When Cr3MnSn2 (P4mm) is calculated with MACE-MPA-0 (machine-learned potential), the lowest zone-center optical phonon frequency (negative if imaginary) is 80.98 cm^-1.

We ran PET-OMat-S (machine-learned potential) on VPd5 (Cmmm) and found that its cell volume per atom is 14.9 Å³/atom.

When cubic Ni$_{6}$Zn$_{2}$C (nickel zinc carbide) (Fm-3m) is calculated with HSE, the density of states within about 0.2 eV of the Fermi energy is 0.098 states/eV per atom, the G$_{VRH}$ is 84.74 GPa, the VRH Young's modulus is 221.7 GPa, the C$_{11}$ is 269.7 GPa, the C$_{12}$ is 154.4 GPa and the C$_{44}$ is 109.8 GPa.

When tetragonal LiBrF$_{4}$ (I-4) is calculated with RPA@r2SCAN (remark: doubtful: it includes the strain energy of another functional's geometry), the formation energy from the elements is -1.57 eV atom⁻¹.

We ran LAK on rhombohedral Al$_{2}$O$_{3}$ (aluminum oxide) (R3m) and found that its cell volume per atom is 9.1 Å³/atom. As measured, Al2O3 (R-3c) has a volume of 8.47 Å³/atom (diffraction).

We ran r²SCAN on ferroelectric LiNbO$_{3}$ and found that its cell volume per atom is 10.6 Å³/atom. In the lab, LiNbO3 (R3c) shows a volume of 10.62 Å³/atom (293 K, diffraction).

We ran r²SCAN on GePbSi2C3Sn (Cm) and found that its avg. distance from Si to its 3 NNs is 1.957 angstrom and its avg. distance from Pb to its 3 NNs is 2.342 angstrom.

When CdAl4N4Te (R3m) is calculated with PET-OMAD-S (machine-learned potential), the G$_{VRH}$ is 23.65 GPa, the VRH Young's modulus is 65.01 GPa, the C$_{11}$ is 252.6 GPa, the C$_{12}$ is 111.6 GPa, the C$_{13}$ is 12.84 GPa and the C$_{33}$ is 109.1 GPa.

When triclinic Hf$_{2}$S$_{4}$Br$_{3}$Cl (P1) is calculated with SCAN (remark: doubtful: it includes the strain energy of another functional's geometry), the formation energy from the elements is -1.44 eV atom⁻¹.

We ran HSE12s on rhombohedral Zn$_{5}$S$_{3}$SeTe (R3m) and found that its calculated band gap is 1.24 eV.

When monoclinic AuAsO$_{2}$ (P2$_{1}$/m) is calculated with GGA-PBEsol, the mean distance between the arsenic site and the 6 closest atoms is 2.251 angstrom.

We ran mBEEF on monoclinic Ni$_{2}$AuZn intermetallic (C2/m) and found that its net spin moment is 0.21 μB per atom.

When tetragonal FePt$_{2}$Cd intermetallic (P4/mmm) is calculated with SOGGA, the net spin moment is 0.87 μB per atom.

We ran SG4 on Ti$_{2}$ZnN MAX phase and found that its formation energy from the elements is -1.11 eV atom⁻¹.

We ran DD-PBE0 on monoclinic CuAlTe$_{2}$ (copper aluminum telluride) (Pm) and found that its calculated minimum direct energy gap is 1.534 eV. Measurements on CuAlTe2 (chalcopyrite, I-42d) find a band gap of 2.06 eV (300 K).

When trigonal In$_{4}$N$_{3}$P (P3m1) is calculated with MACE-MPA-0 (machine-learned potential) (remark: without LO-TO splitting), the highest phonon wavenumber at q = 0 (without LO–TO splitting) is 522 cm^-1.

When rhombohedral LiSc$_{2}$NbO$_{6}$ (lithium scandium niobium oxide) (R3) (+4.5% (0001) biaxial strain, out-of-plane dimension fixed) is calculated with HSE06+BSE, the binding energy of the lowest Q = 0 exciton is 1.118 eV, the lowest dipole-allowed exciton energy is 4.491 eV and the refractive index at 589 nm including excitonic effects is 2.189.

When cubic Zr$_{3}$GeO$_{8}$ (P-43m) is calculated with AK13 (remark: doubtful), the direction-averaged hole mass m$_{h}$ (harmonic mean) is 3.549 m_e.

We ran HSE on rhombohedral Zr$_{2}$Pt$_{2}$PbSn intermetallic (R3m) and found that its calculated band gap is 1.18 eV.

We ran MACE-MPA-0 (machine-learned potential) on tetragonal Pt$_{4}$Ag$_{6}$LiAu intermetallic (I4/mmm) and found that its G$_{VRH}$ is 39.78 GPa, its VRH Young's modulus is 106.7 GPa, its C$_{11}$ is 143.2 GPa, its C$_{12}$ is 105.0 GPa, its C$_{13}$ is 92.30 GPa and its C$_{33}$ is 142.6 GPa.

We ran r²SCAN on Ti3Mo (P4/nmm) and found that its density is 5.969 g cm⁻³, its mean nearest-neighbor separation is 2.724 angstrom, its unit-cell edge length a is 3.187 angstrom and its average first-shell bond length around the Ti site is 2.947 angstrom.

We ran SevenNet-0 (machine-learned potential) on hexagonal MoNiCu intermetallic (P-6m2) and found that its bulk modulus K is 209 GPa.

We ran PET-OMAD-S (machine-learned potential) on rhombohedral CdY$_{4}$Zn$_{2}$Al intermetallic (R-3m) and found that its G$_{VRH}$ is 29.05 GPa, its VRH Young's modulus is 74.83 GPa, its C$_{11}$ is 110.2 GPa, its C$_{12}$ is 38.37 GPa, its C$_{13}$ is 27.87 GPa and its C$_{33}$ is 120.6 GPa.

When rock-salt ZnSe is calculated with PET-OMAD-S (machine-learned potential), the ΔE relative to the ZB phase is 257.6 meV atom⁻¹.

We ran HISS on Mg6Ti2NbPb3 (C2/m) and found that its calculated band gap is 0.00 eV.

We ran PET-OMat-S (machine-learned potential) on orthorhombic ScAgSiSn (Pmmm) and found that its formation energy from the elements is -0.27 eV atom⁻¹.

We ran GGA-PBEsol on monoclinic K$_{2}$ScInO$_{4}$ (potassium scandium indium oxide) (P2/m) and found that its total (electronic + ionic) dielectric constant is 14.8.

When rhombohedral ordered Cd$_{0.4}$Zn$_{0.6}$O (R3m) is calculated with HSE, the density is 6.131 g cm⁻³, the mean nearest-neighbor separation is 2.007 angstrom, the unit-cell edge length a is 3.348 angstrom, the cell parameter along the c axis is 41.93 angstrom and the mean distance between the cadmium site and the 4 closest atoms is 2.160 angstrom.

When tetragonal CuAu$_{2}$AsTe$_{4}$ (I-42m) is calculated with r²SCAN, the formation energy from the elements is 0.01 eV atom⁻¹.

When hexagonal Sr$_{3}$Ca$_{3}$As$_{4}$P$_{2}$ (P-62m) is calculated with LDA, the formation energy from the elements is -1.13 eV atom⁻¹.

We ran HSE on Hf2TiRuN4 (P2/m) and found that its calculated band gap is 0.00 eV.

We ran r²SCAN on trigonal ZrNiCuAl intermetallic (P-3m1) and found that its phonon contribution to the basal-plane electrical resistivity at room temperature is 23.54 micro-ohm cm, its 300 K lattice-scattering resistivity along c is 55.77 micro-ohm cm, its electron-phonon mass enhancement parameter λ is 0.288 and its average distance an electron travels between collisions at room temperature is 6.155 nm.